Within PBE0@PBE, a sheet of hexagonal boron nitride (space group P-6m2) (2 monolayers) is found to have a calculated minimum direct energy gap of 6.652 eV. In the lab, BN (hexagonal (layered), P63/mmc) shows a smallest direct gap of 6.42 eV (film, 300 K, photocurrent excitation spectroscopy).

Within r2SCAN, the (010) surface plane of monoclinic InGa2P2As (space group Cm) (6.0 Å slab) is found to have a calculated minimum direct energy gap of 1.183 eV.

Within PBE, the (010) surface of Ga5AlP6 (space group Cm) (5.8 Å film) is found to have a calculated minimum direct energy gap of 0.498 eV.

orthorhombic Cd3SSe2 (space group Imm2) was studied in HSE06@PBE, where its calculated minimum direct energy gap equals 1.488 eV.

Within HSEsol, orthorhombic YIn2N3 (space group Immm) is found to have a calculated minimum direct energy gap of 1.446 eV.

Within PBE, half-Heusler VFeSb is found to have a calculated minimum direct energy gap of 0.977 eV.

Within PBEsol, the (100) surface plane of monoclinic Pb3Cd2Te5 (space group C2/m) (12.8 Å slab) is found to have a calculated minimum direct energy gap of 0.956 eV.

The (010) surface plane of monoclinic GeSiN2O (space group Cc) (11.4 Å slab) was studied in PBE, where its calculated minimum direct energy gap equals 2.390 eV.